Computed values

Compound & Symmetry & Case & Method & Volume per atom [Å³/atom] & observed \\
\hline
NiRh3Be16Al4 & P-43m & - & r2SCAN & 9.3 & - \\
hexagonal Cs$_2$Pt & #194 & - & HSE06+D3 & 41.5 & - \\
GaMo4O6 & P4/mbm & - & r2SCAN & 11.8 & - \\
tetragonal MgH$_2$ & - & - & HSE06 & 10.1 & volume = 10.27 Å³/atom (diffraction) \\
rhombohedral KAgTa$_2$O$_6$ & #155 & - & r2SCAN & 12.5 & - \\
CdAl2SiAs4 & I-4 & - & r2SCAN & 23.4 & - \\
MnCuSi2P4 & I-4 & - & r2SCAN & 18.6 & - \\
rhombohedral Ba$_4$Bi$_2$HgZnO$_{12}$ & #148 & - & r2SCAN & 14.9 & - \\
KBa3Ta4O12 & Im-3m & - & r2SCAN & 13.5 & - \\
tetragonal MgNi & #123 & - & r2SCAN & 13.6 & - \\
AgIn2 & Cmce & no spin & r2SCAN & 23.2 & AgIn2 (I4/mcm): volume = 22.17 Å³/atom (diffraction) \\
tetragonal ScRu$_2$Ge$_2$ & #129 & - & r2SCAN & 17.0 & - \\